We ran optB88-vdW on delafossite CuRhO2 [R-3m] (+0.8% biaxial strain in the (0001) plane) and found that its E_strain is 0.977 meV per atom and its average in-plane normal stress (+ tensile, − compressive) is 1.604 GPa.
When 2H-tin disulfide ((0001) in-plane biaxial strain of -0.8%) is calculated with MACE-MPA-0+D3(BJ) (machine-learned potential), the V/N is 22.0 Å³/atom.
When 2H-silver ((0001) in-plane biaxial strain of +1%) is calculated with GFN1-xTB (tight binding), the E_strain is 1.409 meV per atom and the average in-plane normal stress (+ tensile, − compressive) is 1.231 GPa.
When β-sodium azide ((0001) in-plane biaxial strain of -1.6%) is calculated with LDA, the E_strain is 0.965 meV per atom and the average in-plane normal stress (+ tensile, − compressive) is -0.746 GPa.
Measurements on KTaO3 (Pm-3m) find a bulk modulus of 235 GPa (cubic perovskite, adiabatic). We ran PBEsol on perovskite potassium tantalate and found that its bulk modulus B_0 is 204 GPa.
We ran PBEsol on Al2WTi [P4/mmm] (keeping the TiCuAl2 lattice) and found that its ρ × λ parallel to the c axis is 8.364 10⁻¹⁶ Ω m².
We ran r2SCAN on NbGa3 [I4/mmm] (+0.75% biaxial strain in the (001) plane) and found that its density of states N(E) averaged over approximately E_F ± 0.2 eV is 0.139 states/eV per atom, its directionally averaged bare plasma frequency is 2.107 eV, its ħω_p,ab is 2.078 eV, its Drude plasma energy ħω_p along the c axis is 2.165 eV, its direction-averaged ρλ is 52.73 10⁻¹⁶ Ω m² and its ρλ perpendicular to the c-axis is 58.52 10⁻¹⁶ Ω m².
When B2 RhAl [Pm-3m] is calculated with PBEsol, the V/N is 13.1 Å³/atom.
When PbFCl-type BaFI is calculated with HSE06, the calculated direct band gap is 4.910 eV.
As measured, Ti (P63/mmc) has a Young's modulus of 120 GPa (typical value) and a Poisson's ratio of 0.321 (293 K). As measured, Ti (hexagonal, P63/mmc) has a shear modulus of 44 GPa. We ran EAM (force field) on titanium [Fm-3m] and found that its Hill shear modulus is 34.19 GPa, its Young's modulus E in the Hill approximation is 91.99 GPa, its elastic stiffness constant C11 is 120.5 GPa, its elastic stiffness constant C12 is 88.34 GPa, its elastic stiffness constant C44 is 56.32 GPa and its Poisson's ratio (Voigt–Reuss–Hill average) is 0.345.
Experimentally, ZnO (P63mc) has a Young's modulus of 125 GPa (ceramic, approximate, extrapolated to zero porosity, ultrasonic velocity). Experimentally, ZnO (hexagonal, P63mc) has a shear modulus of 45 GPa (293 K, polycrystal average from single-crystal data). When zinc oxide [F-43m] is calculated with PBEsol, the Hill shear modulus is 38.86 GPa, the Young's modulus E in the Hill approximation is 107.1 GPa, the elastic stiffness constant C11 is 171.9 GPa, the elastic stiffness constant C12 is 134.4 GPa and the elastic stiffness constant C44 is 63.00 GPa.
Experiment gives TiAl3 (I4/mmm) a = 3.854, c = 8.584 Å (DO22, powder diffraction) and a density of 3.4 g/cm³. We ran PBEsol on D022 TiAl3 [I4/mmm] and found that its a is 3.816 Å, its c lattice constant is 8.557 Å, its mass density is 3.434 g/cm^3 and its nearest-neighbor distance averaged over all atoms is 2.698 Å.
Measurements on Li (Im-3m) at ambient pressure find a plasma energy of 6.4 eV (by fitting optical data). When lithium [Im-3m] (at 0.5 GPa) is calculated with PBE, the density of states N(E) averaged over approximately E_F ± 0.2 eV is 0.475 states/eV per atom, the mean Fermi speed is 8.371 10⁵ m/s, the directionally averaged bare plasma frequency is 6.795 eV and the direction-averaged ρλ is 9.223 10⁻¹⁶ Ω m².
We ran PET-OMAD-S (machine-learned potential) on CdMgS2 [P-4m2] ((001) in-plane biaxial strain of +3%) and found that its E_strain is 5.630 meV per atom and its average in-plane normal stress (+ tensile, − compressive) is 1.276 GPa.
We ran PBEsol on ZrHfC2 [I41/amd] and found that its heat of formation is -0.97 eV atom⁻¹.
When AlGaPSb [Pmm2] (ε_[010] = -3.6%, uniaxial) is calculated with TPSS, the calculated E_g is 0.00 eV.